Computed values

optB88-vdW gives Mn2Nb5Ta5 (Pmm2) (Pmm2 ordered phase, 41% dissimilar pairs) a density of states within about 0.4 eV of the Fermi energy of 1.029 states/eV per atom.

DFT (PBEsol) gives MoMgF6 (P-31c) a density of states within about 0.4 eV of the Fermi energy of 0.511 states/eV per atom, a degree of spin polarisation around EF of 99.99 %, a Hill shear modulus of 25.89 GPa, a Hill-averaged Young's modulus of 59.41 GPa, a C11 of 44.87 GPa and a C12 of 7.62 GPa.

hybrid DFT (HSE06) predicts that VTi3C2P2 (P-3m1) (uniaxially strained by +2.4% along [0001]) has a density of states within about 0.4 eV of the Fermi energy of 0.342 states/eV per atom, a ΔE vs. the undeformed cell of 6.928 meV per atom and a longitudinal stress in uniaxial tension (+) or compression (−) of 7.399 GPa.

r2SCAN+D3(BJ) predicts that TaW3S7Te (P3m1) (+3% uniaxial strain along [11-20], other dimensions held) has a density of states within about 0.4 eV of the Fermi energy of 0.197 states/eV per atom, a ΔE vs. the undeformed cell of 11.20 meV per atom and a longitudinal stress in uniaxial tension (+) or compression (−) of 6.103 GPa.

DFT (PBEsol) gives Bi2Ni8P (Immm) a density of states within about 0.4 eV of the Fermi energy of 0.860 states/eV per atom, a Hill shear modulus of 32.34 GPa, a Hill-averaged Young's modulus of 90.67 GPa, a ν_VRH of 0.402, a longitudinal wave speed cL in a polycrystal of 4.331 km s⁻¹ and a transverse sound velocity vt of the polycrystalline aggregate of 1.756 km s⁻¹.

r2SCAN+SOC predicts that L12 FePd3 (Pm-3m) (spins alternating (111) planes) has a density of states within about 0.4 eV of the Fermi energy of 0.899 states/eV per atom, a largest local spin magnetic moment μ_spin of 3.573 Bohr magnetons, a largest orbital moment magnitude on any atom of 0.057 Bohr magnetons and a total energy with respect to the ferromagnetically initialised solution of 176.4 meV per Fe atom. Experimentally, FePd3 (ordered AuCu3 type, Pm-3m) has an ordered moment of 2.73 μB (for Fe).

HSE12s+SOC predicts that HfNi6Ge6 (P6/mmm) (-1.5% biaxial strain in the (0001) plane) has a density of states within about 0.4 eV of the Fermi energy of 0.403 states/eV per atom.

BLYP gives Ti6CuCo5 (Cmmm) a density of states within about 0.4 eV of the Fermi energy of 1.148 states/eV per atom, a degree of spin polarisation around EF of 9.07 % and a largest local spin magnetic moment μ_spin of 0.694 Bohr magnetons.

DFT (PBEsol) gives V2Mn2FeAl (Cmcm) (on the lattice of Nb2Mn2FeAl) (remark: doubtful) a density of states within about 0.4 eV of the Fermi energy of 1.238 states/eV per atom, a degree of spin polarisation around EF of 25.58 % and a largest local spin magnetic moment μ_spin of 1.693 Bohr magnetons.

DFT (PBEsol) predicts that Al11Cr4 (P-1) (uniaxially strained by +2.4% along [100]) has a density of states within about 0.4 eV of the Fermi energy of 0.556 states/eV per atom, a degree of spin polarisation around EF of -23.40 %, a largest local spin magnetic moment μ_spin of 1.573 Bohr magnetons, a ΔE vs. the undeformed cell of 4.386 meV per atom and a longitudinal stress in uniaxial tension (+) or compression (−) of 4.179 GPa.

optPBE-vdW gives MoTe2 (P21/m) (at 2 GPa) a density of states within about 0.4 eV of the Fermi energy of 0.382 states/eV per atom.

DFT (r2SCAN) predicts that PtY2 (Pnma) (+2% (100) biaxial strain, out-of-plane dimension fixed) has a density of states within about 0.4 eV of the Fermi energy of 0.904 states/eV per atom, a ΔE vs. the undeformed cell of 10.07 meV per atom and an average in-plane stress (tensile positive) of 3.111 GPa.

WC predicts that B5Al3PSb7 (Pmm2) has a density of states within about 0.4 eV of the Fermi energy of 0.080 states/eV per atom.

DFT (PBEsol) gives Co7Ir5 (P3m1) (remark: not the ground state) a density of states within about 0.4 eV of the Fermi energy of 1.216 states/eV per atom, a degree of spin polarisation around EF of -3.75 % and a largest local spin magnetic moment μ_spin of 1.716 Bohr magnetons.

DFT (r2SCAN) predicts that Co10VTa5 (Immm) (+3% (001) biaxial strain, out-of-plane dimension fixed) (remark: doubtful: it relaxed to a cell whose proportions differ from the given one's by over 8%) has a density of states within about 0.4 eV of the Fermi energy of 0.584 states/eV per atom, a degree of spin polarisation around EF of 35.14 %, a largest local spin magnetic moment μ_spin of 1.747 Bohr magnetons, a ΔE vs. the undeformed cell of 34.30 meV per atom and an average in-plane stress (tensile positive) of 13.07 GPa.

DFT (PBEsol) gives Mn6S4SeTe (Cm) (uniaxially strained by +1% along [001]) (remark: not the ground state) a density of states within about 0.4 eV of the Fermi energy of 0.624 states/eV per atom, a degree of spin polarisation around EF of -21.89 %, a largest local spin magnetic moment μ_spin of 4.192 Bohr magnetons, a ΔE vs. the undeformed cell of 0.240 meV per atom and a longitudinal stress in uniaxial tension (+) or compression (−) of 0.389 GPa.

SOGGA11 gives In3FeZr2 (P63/mmc) (remark: not the ground state) a density of states within about 0.4 eV of the Fermi energy of 1.124 states/eV per atom and a degree of spin polarisation around EF of -19.71 %.

DFT (PBEsol) gives Zr2Si (Pnma) a density of states within about 0.4 eV of the Fermi energy of 0.997 states/eV per atom.

DFT-LDA gives Mo3ReSe4Te4 (Pm) a density of states within about 0.4 eV of the Fermi energy of 0.283 states/eV per atom.

r2SCAN+rVV10 gives NbSTe (Cm) (at 1.5 GPa) (remark: doubtful: the average over energy may be far from the value at the Fermi level itself, and can even change the other way) a density of states within about 0.4 eV of the Fermi energy of 0.621 states/eV per atom.

MS2 predicts that Au2Co2Ti3Hf (Cm) (at 15 GPa) has a density of states within about 0.4 eV of the Fermi energy of 0.778 states/eV per atom.

r2SCAN+D3(BJ) gives PtSSe (P3m1) (at 3 GPa) a density of states within about 0.4 eV of the Fermi energy of 0.222 states/eV per atom.

hybrid DFT (HSE06) gives Zr3Ta5N8 (Amm2) (on the lattice of Ta5Nb3N8) a density of states within about 0.4 eV of the Fermi energy of 0.255 states/eV per atom.

DFT (r2SCAN) predicts that Rh8Fe2ScZrMg4 (I4/mmm) has a density of states within about 0.4 eV of the Fermi energy of 0.364 states/eV per atom, a degree of spin polarisation around EF of -1.81 % and a largest local spin magnetic moment μ_spin of 3.409 Bohr magnetons.